Calculated properties

At the LDA (VWN) level, SnBr2 (P-3m1) shows a calculated bandgap energy of 1.69 eV. In experiments on SnBr2 (Pnma), the band gap is 3.5 eV (single crystal, 300 K, optical absorption).